Calculated properties

- Ag<sub>3</sub>Cu<sub>3</sub>La<sub>2</sub>Sr in P-62m, no. 189: AM05 calculated energy band gap 0.0 eV
- ZrGa2Al3 in C2/c, (001) surface, 3.9 Å film: HSE12s calculated energy band gap 0.0 eV
- PdNiTe in Pnma, (010) surface, 9.4 Å film: PBEsol calculated energy band gap 0.0 eV
- Ir<sub>2</sub>Ti<sub>2</sub>SiGe in Pmn2<sub>1</sub>, no. 31: HSE12 calculated energy band gap 0.0 eV
- Ag2Te3 in Immm, (010) surface, 8.7 Å film: HISS calculated energy band gap 0.0 eV
- Pd<sub>2</sub>HfZr in Cmmm, no. 65: HSE06 calculated energy band gap 0.0 eV
- Ti in P6/mmm, (10-11) surface, 20.5 Å film: HSE06 calculated energy band gap 0.0 eV [experimental value: bulk Ti (P63/mmc): band gap 0 eV (a metal, no gap)]
- K<sub>3</sub>RbCl<sub>8</sub> in P1, no. 1: HSE06 calculated energy band gap 3.8 eV
- Hf3Ti2In in Cmmm, (010) surface, 19.8 Å film: HSE06 calculated energy band gap 0.0 eV
- Ca4Pt3 in R-3m, (10-11) surface, 8.3 Å film: HSE06 calculated energy band gap 0.0 eV
- PtNiBa<sub>2</sub>Ge<sub>6</sub> in Amm2, no. 38: LDA calculated energy band gap 0.0 eV
- Cu3Au-type Ir<sub>3</sub>Ti (311), 4.6 Å thick: HSE06 calculated energy band gap 0.0 eV
- Ni<sub>4</sub>YAs<sub>2</sub> (001) in P4<sub>2</sub>/mnm, no. 136, 7.5 Å thick: r2SCAN calculated energy band gap 0.0 eV
- Sr3LiPd3 in Cmcm: HSE06 calculated energy band gap 0.0 eV
- Pt<sub>6</sub>Y<sub>2</sub>Si (0001) in R-3m, no. 166, 17.3 Å thick: r2SCAN calculated energy band gap 0.0 eV
- Ru5PtAg4Cu4 in P-1: optB88-vdW calculated energy band gap 0.0 eV
- CN in Pnnm, (010) surface, 15.8 Å film: r2SCAN+D3(BJ) calculated energy band gap 0.0 eV
- CoCs<sub>2</sub>SeSF in P3m1, no. 156: DD-r2SCANH+SOC calculated energy band gap 2.1 eV
- AlZn<sub>2</sub>Au<sub>4</sub>Mg in R-3m, no. 166: PBEsol calculated energy band gap 0.0 eV
- Rh<sub>4</sub>ScY<sub>3</sub>Te<sub>4</sub> in P-43m, no. 215: HSE06 calculated energy band gap 1.0 eV
- PdSrAs in P6<sub>3</sub>/mmc, no. 194: HSE06 calculated energy band gap 0.0 eV
- TiCo3Al2 in Cmmm, (010) surface, 12.2 Å film: PBEsol calculated energy band gap 0.0 eV
- MgZn3O4 in I4/mmm, (100) surface, 10.6 Å film: HSE06 calculated energy band gap 2.7 eV [experimental value: Mg0.25Zn0.75O (alloy, wurtzite, P63mc): band gap 3.8 eV (film, 300 K, optical absorption)]
- Sn<sub>3</sub>RhLa (100) in I4mm, no. 107, 7.1 Å thick: HSE06 calculated energy band gap 0.0 eV